PBE predicts that Cu2MnSnS4 (Fmm2) has a magnetic moment of 0.61 μ_B/atom. Measurements on Cu2MnSnS4 (I-42m) find a saturation moment per atom of 0.5875 μB (in a saturating field, 1.4 K, vibrating-sample magnetometry).
PBE predicts that a film with its surfaces parallel to the (11-20) planes of CoPt (~8 Å thick ({110} of the parent cubic lattice), outermost Co replaced by Ir) has a magnetic moment of 0.91 μ_B/atom.
revPBE gives an ultrathin sheet of cobalt chloride (P-3m1, #164) (layer count 1) a magnetic moment of 1.00 μ_B/atom.
PBEsol predicts that a film with its surfaces parallel to the (110) planes of NiFe (~9 Å thick ({100} of the parent cubic lattice), outermost Fe replaced by Cu) has a magnetic moment of 1.10 μ_B/atom.
PBEsol predicts that Ge4ZrNbTi2O16 (I222, #23) has a magnetic moment of 0.01 μ_B/atom.
r2SCAN gives CoNiIn2 (P4/mmm, #123) a magnetic moment of 0.28 μ_B/atom.
PBEsol predicts that a CsCuCl2Br(1 0 0) slab (Cmcm, #63) (film thickness 7.2 Å) has a magnetic moment of 0.20 μ_B/atom.
optB88-vdW predicts that a FeCoNi(1 0 0) slab (Imm2, #44) (film thickness 6.0 Å) has a magnetic moment of 1.63 μ_B/atom.